First-principles data

* WC-type molybdenum monocarbide, uniaxial strain ε = +0.5% along [0001]: MACE-MPA-0 (machine-learned potential) (remark: without LO-TO splitting) highest optical phonon frequency at Γ 504 cm-1
* ordered Zr0.25Hf0.75O2 (C222, orthorhombic): GGA-PBE (remark: without LO-TO splitting) highest optical phonon frequency at Γ 783 cm-1
* Al2Ru (I4/mmm, tetragonal), pressure: 20 GPa: GGA-PBEsol (remark: without LO-TO splitting) highest optical phonon frequency at Γ 505 cm-1
* Al2NP (P-6m2, hexagonal): rev-vdW-DF2 (remark: without LO-TO splitting) highest optical phonon frequency at Γ 711 cm-1
* CNNb2 (R-3m, rhombohedral), +1.6% axial strain along [0001] at fixed cross-section: GGA-PBE (remark: without LO-TO splitting) highest optical phonon frequency at Γ 662 cm-1
* BiGaO4 (P3121, trigonal): SevenNet-0 (machine-learned potential) (remark: without LO-TO splitting) highest optical phonon frequency at Γ 653 cm-1
* wurtzite cadmium selenide: Stillinger-Weber (force field) (remark: without LO-TO splitting) highest optical phonon frequency at Γ 260 cm-1
* Cs2LiSbI6 (Fm-3m): GGA-PBEsol (remark: without LO-TO splitting) highest optical phonon frequency at Γ 200 cm-1
* AlCu2InO4 (C2/m, monoclinic): SevenNet-0 (machine-learned potential) (remark: without LO-TO splitting) highest optical phonon frequency at Γ 671 cm-1
* C16 FeZr2, uniaxial strain ε = +1.5% along [100]: PET-OMat-S (machine-learned potential) (remark: without LO-TO splitting) highest optical phonon frequency at Γ 216 cm-1
* C2HfSi (P63mc, hexagonal): GGA-PBEsol (remark: without LO-TO splitting) highest optical phonon frequency at Γ 836 cm-1
* ordered Cd0.25Zn0.75S (P3m1, trigonal): GGA-PBE (remark: without LO-TO splitting) highest optical phonon frequency at Γ 326 cm-1
* Al2La3O9Sc (P4/mmm, tetragonal): PET-OMat-S (machine-learned potential) (remark: without LO-TO splitting) highest optical phonon frequency at Γ 748 cm-1
* rutile titanium dioxide, (110)-plane biaxial strain: +1.5%: DFT-LDA (remark: without LO-TO splitting) highest optical phonon frequency at Γ 792 cm-1 [lab value: unstrained TiO2 (rutile, P42/mnm): highest zone-centre phonon 826 cm⁻¹ (Raman)]
* BP (F-43m), on the lattice of BAs: GGA-PBEsol (remark: without LO-TO splitting) highest optical phonon frequency at Γ 684 cm-1 [lab value: unstrained BP (zinc blende, F-43m): highest zone-centre phonon 794 cm⁻¹ (300 K, Raman scattering)]
* wurtzite indium phosphide: GFN1-xTB (tight binding) (remark: without LO-TO splitting) highest optical phonon frequency at Γ 336 cm-1 [lab value: InP (zincblende, F-43m): highest zone-centre phonon 308.2 cm⁻¹ (4.2 K, quoted from earlier work)]